First-principles data

PBE predicts that a sheet of HfTe2 has a lattice constant a of 3.970 Å, a mean distance to the nearest neighbour of 2.897 Å, a height between the outermost atoms of 3.544 Å and a mean distance from Te to its 3 nearest neighbours of 2.897 Å.
SCAN gives a neutral N vacancy in Al3InN4 [P-43m] (32-atom cell, from the pure elements) (remark: doubtful: it includes the strain energy of another functional's geometry) a defect formation energy of 4.74 eV.
PBEsol predicts that a (001) slab of Ta3GeSi5 [C2, #5] (13.2 Å film) has a density of states within about 0.2 eV of the Fermi level of 0.642 states/eV per atom.
LDA predicts that a (110) slab of zinc-blende AlP (7.7 Å film) (remark: doubtful: it includes the strain energy of another functional's geometry) has a surface energy of 1.07 J/m2.
r²SCAN predicts that a neutral Li interstitial in Li3AsO4 [Pmn21] (32-atom cell, from the pure elements) has a defect formation energy of 1.47 eV.
PBE0@PBE predicts that a (11-20) slab of PbSnSSe [R3m, #160] (6.4 Å film) has an electron affinity of 3.53 eV.
PET-OMAD-S (machine-learned potential) predicts that D022 NbAl3 has an energy of formation of -0.42 eV/atom.
r²SCAN gives the (100) surface of PtCu2 [I4/mmm] (4.1 Å film) (remark: doubtful: the cell's symmetry or starting geometry may have kept it from a lower structure) a surface energy of 1.99 J/m2.
Experimentally, bulk Mo0.5W0.5S2 (alloy, 2H, P63/mmc) has a smallest direct gap of 1.94 eV (80 K, reflectance spectroscopy). HSE06@PBE predicts that a sheet of WMoS4 [Pm] (1 layer) has a calculated smallest direct gap of 2.372 eV.
PBE+D3(BJ) predicts that a sheet of BeSiCS (remark: doubtful) has an ionization energy of 4.56 eV.
r²SCAN+rVV10 gives a neutral As antisite on the Fe site in SrFe2As2 [I4/mmm, #139] (25-atom cell) a density of states within about 0.4 eV of the Fermi level of 0.683 states/eV per atom, a spin polarisation near the Fermi level of -37.11 %, a net spin moment of the cell of 22.52 μB and a largest spin moment on one atom of 2.654 μB.
r²SCAN+D3(BJ) predicts that the (001) surface of LiAlSi [P4/nmm] (6.6 Å film) (remark: doubtful: so small a gap may close between the k-points) has a calculated band gap of 0.03 eV.
GFN1-xTB (tight binding) gives GeSi2N4 [Pm, #6] a calculated band gap of 3.96 eV.
MS2 predicts that Hf12CoAgBi4 [P-62m, #189] (remark: doubtful: it includes the strain energy of another functional's geometry) has an energy of formation of -0.23 eV/atom.
SevenNet-l3i5 (machine-learned potential) predicts that Co5Ni [P2/m, #10] (remark: without LO-TO splitting) has a top optical phonon of 276 cm-1.
LDA predicts that a (100) slab of Ge5Si [Imm2, #44] (8.1 Å film, hydrogen-capped) has a calculated band gap of 1.19 eV.
PBE+D3(BJ) predicts that In substituting for Hf (site 5 of 5) in Hf5Se6Te4 [P3m1] (20% In) has a density of states within about 0.4 eV of the Fermi level of 0.258 states/eV per atom.
PBEsol predicts that a (11-20) slab of RuCo3Ni2 [P3m1, #156] (6.3 Å film) has a mean distance to the nearest neighbour of 2.377 Å, a distance between the film's outermost nuclei of 5.130 Å and a shortest distance between two atoms of 2.334 Å.
rSCAN predicts that W2B [I4/mcm, #140] (under -2% of biaxial strain in the (001) plane) has a density of states within about 0.4 eV of the Fermi level of 0.511 states/eV per atom.
PBEsol gives Pb3HgSeTe3 [Amm2, #38] a bulk modulus of 31 GPa.
GFN1-xTB (tight binding) predicts that a neutral Nb vacancy in NbMoS4 [P-3m1, #164] (36-atom cell) has a density of states within about 0.4 eV of the Fermi level of 0.488 states/eV per atom.
HSE06 predicts that a (11-20) slab of NaAgClBr [R3m, #160] (6.2 Å film) has an ionization energy of 6.50 eV.
r²SCAN gives the (11-20) surface of ScZnInO4 [R3m] (5.1 Å film) an ionization energy of 5.59 eV.
r²SCAN gives the (100) surface of MnP-type PtGe [Pnma] (11.4 Å film) (remark: doubtful) a density of states within about 0.2 eV of the Fermi level of 0.288 states/eV per atom.